Computed values

## MgTlF₃ fluoroperovskite
the RPA on the volume (on r2SCAN's orbitals) results
volume by the RPA: 13.64 Å³ per atom

## tetragonal TiPbO₃
the RPA on the volume (on r2SCAN's orbitals) results
volume by the RPA: 12.91 Å³ per atom
experiment: volume 12.66 Å³/atom (90 K, diffraction)